Calculated properties

Q: What does revPBE give for Nd2Te3 in Pnma (remark: 4f levels left out)?
A: The theoretical VBM–CBM gap is 0.1 eV.
Measurements on Nd2Te3 (Th3P4 type, I-43d) find a band gap of 0.6 eV.

Q: What does QSGW give for HgTlCl3 in Pnma (structure from r2SCAN with the rVV10 vdW correction)?
A: The theoretical minimum direct band gap is 5.07 eV.
Experiment gives it a band gap of 2.74 eV (single crystal, 292 K, optical absorption edge).

Task: estimate the RPBE result for corundum (Al2O3).
Answer: longitudinal sound velocity 10.3 km/s, transverse sound velocity 6.06 km/s and Debye temp. 959 K
As measured, it has a longitudinal speed of sound of 10.52 km/s (corundum, ceramic), a transverse speed of sound of 6.402 km/s (α-Al2O3, 298 K, Hill average of single-crystal constants, ultrasonic pulse) and a Debye temperature of 1000 K (sapphire, approximate value).

Q: What does PBE0 give for FeTe2O5Br in P21/c?
A: The cell length a is 13.573 Å, the cell length b is 6.622 Å, the lattice parameter c is 14.502 Å and the β angle is 108.23 °.

Task: estimate the B3LYP result for L12 Au3Pd in Pm-3m.
Answer: atomic volume 18 Å^3/atom

Task: estimate the revTPSS result for monoclinic VAg3O4.
Answer: formation energy per atom -1.0 eV per atom

Task: estimate the vdW-DF3-opt2 result for pyrochlore Ta2Sn2O7.
Answer: atomic volume 14 Å^3/atom
As measured, it has a volume of 13.04 Å³/atom (diffraction).

Task: estimate the r2SCAN result for α-VNaO3.
Answer: formation energy per atom -2.5 eV per atom
Experimentally, it has a formation enthalpy of -1151 kJ/mol (298 K).

Task: estimate the vdW-DF2 result for rhombohedral Sb.
Answer: second-order elastic constant C33 14.9 GPa, second-order elastic constant C44 10.6 GPa and second-order elastic constant C66 19.9 GPa
When it is measured, the C33 is 44.9 GPa (α-As type), the C44 is 39.5 GPa (α-As type) and the C66 is 34.2 GPa (single crystal, ultrasonic pulse echo).

Q: What does vdW-DF2 give for Ti2Ga in P63/mmc?
A: The cell length a is 4.608 Å and the lattice parameter c is 5.547 Å.
As measured, it has a = 4.514 Å (B8_2 (Ni2In type)).

Q: What does r²SCANh give for rocksalt RbI in Fm-3m?
A: The TO phonon frequency at Γ is 74.4 cm⁻¹.
Measurements on it find a zone-centre TO phonon of 75 cm⁻¹ (infrared reflectivity oscillator fit).

Q: What does AM05 give for Sn2K2S5 in C2/c?
A: The atomic volume is 27 Å^3/atom.

Task: estimate the G0W0 from PBE result for Sn2P2Se6 in P21/c (on the r2SCAN+rVV10 structure).
Answer: theoretical VBM–CBM gap 1.9 eV
Experimentally, it has a band gap of 1.73 eV (single crystal).

Task: estimate the vdW-DF2 result for La5Si3 in I4/mcm.
Answer: formation energy per atom -0.5 eV per atom

Task: estimate the B3LYP result for Cu2Sb in P4/nmm.
Answer: cell length a 4.107 Å and lattice parameter c 6.237 Å
Measurements on Cu2Sb (P4/nmm) find a = 3.99, c = 6.09 Å (Cu2Sb type).

Task: estimate the PBEsol result for alpha-Sc.
Answer: atomic volume 24 Å^3/atom
As measured, it has a volume of 24.81 Å³/atom (diffraction).